First-principles data

Cd₅ZnSe₄Te₂ (P3m1); Stillinger-Weber (force field); elastic constant C44: 21.80 GPa; Poisson's ratio (Hill average): 0.290; longitudinal speed of sound in a polycrystal: 3.775 km/s; transverse speed of sound in a polycrystal: 2.052 km/s; elastic Debye temperature: 222.7 K
FeCo7 (P-6m2); MEAM (force field); elastic constant C44: 62.96 GPa; Poisson's ratio (Hill average): 0.331; longitudinal speed of sound in a polycrystal: 5.958 km/s; transverse speed of sound in a polycrystal: 2.992 km/s; elastic Debye temperature: 446.8 K
WMoCo (P3m1); EAM (force field); elastic constant C44: 47.77 GPa; Poisson's ratio (Hill average): 0.357; longitudinal speed of sound in a polycrystal: 4.088 km/s; transverse speed of sound in a polycrystal: 1.926 km/s; elastic Debye temperature: 259.6 K
TaMn₄Al₃ (P4/mmm); PET-OMat-S (machine-learned potential) (remark: doubtful: the cell is unstable against strain in DFT); elastic constant C44: 98.55 GPa; Poisson's ratio (Hill average): 0.296; longitudinal speed of sound in a polycrystal: 5.720 km/s; transverse speed of sound in a polycrystal: 3.077 km/s; elastic Debye temperature: 432.6 K
Zr₂TiS₄Se₂ (P3m1); PET-MAD-S 1.6+D3(BJ) (machine-learned potential); elastic constant C44: 9.34 GPa; Poisson's ratio (Hill average): 0.222
TaZrCN (R3̄m); SevenNet-0 (machine-learned potential); elastic constant C44: 109.9 GPa; Poisson's ratio (Hill average): 0.339; longitudinal speed of sound in a polycrystal: 6.221 km/s; transverse speed of sound in a polycrystal: 3.071 km/s; elastic Debye temperature: 450.0 K
HfTiFe4 (P-3m1); MACE-MPA-0 (machine-learned potential); elastic constant C44: 53.86 GPa; Poisson's ratio (Hill average): 0.322; longitudinal speed of sound in a polycrystal: 5.106 km/s; transverse speed of sound in a polycrystal: 2.615 km/s; elastic Debye temperature: 365.4 K
Mn4FeAl2O (P-3m1); SevenNet-l3i5 (machine-learned potential) (remark: doubtful: it relaxed to a cell whose proportions differ from the given one's by over 8%); elastic constant C44: 73.01 GPa; Poisson's ratio (Hill average): 0.300; longitudinal speed of sound in a polycrystal: 6.803 km/s; transverse speed of sound in a polycrystal: 3.633 km/s; elastic Debye temperature: 511.2 K
Hf₂MnNi₃ (R3̄m); PET-OMat-S (machine-learned potential); elastic constant C44: 51.18 GPa; Poisson's ratio (Hill average): 0.309; longitudinal speed of sound in a polycrystal: 4.476 km/s; transverse speed of sound in a polycrystal: 2.352 km/s; elastic Debye temperature: 323.7 K
CoSnNi₆ (P4/mmm); MACE-MPA-0 (machine-learned potential); elastic constant C44: 111.1 GPa; Poisson's ratio (Hill average): 0.300; longitudinal speed of sound in a polycrystal: 5.726 km/s; transverse speed of sound in a polycrystal: 3.058 km/s; elastic Debye temperature: 445.3 K
Ta₄V₅ (I4/mmm), in the Ta₄Nb₅ lattice; PET-OMAD-S (machine-learned potential); elastic constant C44: 14.57 GPa; Poisson's ratio (Hill average): 0.408; longitudinal speed of sound in a polycrystal: 3.648 km/s; transverse speed of sound in a polycrystal: 1.439 km/s; elastic Debye temperature: 186.7 K
Rh₅Co₇ (P3m1); MACE-MPA-0 (machine-learned potential); elastic constant C44: 86.53 GPa; Poisson's ratio (Hill average): 0.293; longitudinal speed of sound in a polycrystal: 6.010 km/s; transverse speed of sound in a polycrystal: 3.253 km/s; elastic Debye temperature: 464.4 K
Ga₆P₂AsSb₃ (P3m1), in the Al₆P₂AsSb₃ lattice; SevenNet-l3i5 (machine-learned potential); elastic constant C44: 21.46 GPa; Poisson's ratio (Hill average): 0.284; longitudinal speed of sound in a polycrystal: 4.016 km/s; transverse speed of sound in a polycrystal: 2.205 km/s; elastic Debye temperature: 248.1 K
PbSrPBr (R3m); PET-OMat-S (machine-learned potential); elastic constant C44: 7.72 GPa; Poisson's ratio (Hill average): 0.244; longitudinal speed of sound in a polycrystal: 2.639 km/s; transverse speed of sound in a polycrystal: 1.536 km/s; elastic Debye temperature: 158.8 K
Zn3FeS4 (I-42m); MACE-MPA-0 (machine-learned potential); elastic constant C44: 38.10 GPa; Poisson's ratio (Hill average): 0.338; longitudinal speed of sound in a polycrystal: 5.104 km/s; transverse speed of sound in a polycrystal: 2.523 km/s; elastic Debye temperature: 310.7 K
rock-salt InP (Fm3̄m), pressure: 1 GPa; DFT (PBEsol); elastic constant C44: 27.56 GPa; Poisson's ratio (Hill average): 0.307; longitudinal speed of sound in a polycrystal: 4.877 km/s; transverse speed of sound in a polycrystal: 2.575 km/s; elastic Debye temperature: 315.2 K [observed: InP (F-43m) at ambient pressure: Poisson's ratio 0.292 (isotropic average of measured elastic constants), longitudinal speed of sound 5.13 km/s; InP (zincblende, F-43m) at ambient pressure: transverse speed of sound 3.1 km/s (300 K), Debye temperature 321 K (0 K)]